[PET-OMat-S (machine-learned potential)] NaCl-type CuO: volume per atom = 9.6 Å³ per atom; vs experiment: CuO (C2/c): volume 9.85 Å³/atom (diffraction)
[PET-OMat-S (machine-learned potential)] Ta2O5 (Cmmm): volume per atom = 14.1 Å³ per atom; vs experiment: Ta2O5 (Pmmm): volume 12.73 Å³/atom (diffraction)
[DFT (PBE)] Al2CS (R3m), -0.5% uniaxial strain along [1-100]: volume per atom = 15.7 Å³ per atom
[RPBE] ZrSi2CGe2 (Cm) (remark: doubtful: it includes the strain energy of another functional's geometry): E_f = 0.14 eV atom⁻¹
[DFT (PBEsol)] w-BN (P63mc), +1% uniaxial strain along [1-100]: volume per atom = 6.0 Å³ per atom; vs experiment: unstrained BN (F-43m): volume 5.91 Å³/atom (diffraction)
[DFT (PBEsol)] LiAgTaNbO6 (R3), constrained to the NaLiTaNbO6 lattice: average nearest-neighbor distance = 1.979 Å, average of the 6 shortest interatomic distances from the Ag site = 2.508 Å
[HSE06+D3(BJ)] CsKBr2 (P-3m1), +1.5% biaxial (0001) strain at constant perpendicular cell length: computed band-gap energy = 5.50 eV
[DFT (r2SCAN)] HfSiC2 (R3m) (remark: doubtful: it includes the strain energy of another functional's geometry): E_f = -0.13 eV atom⁻¹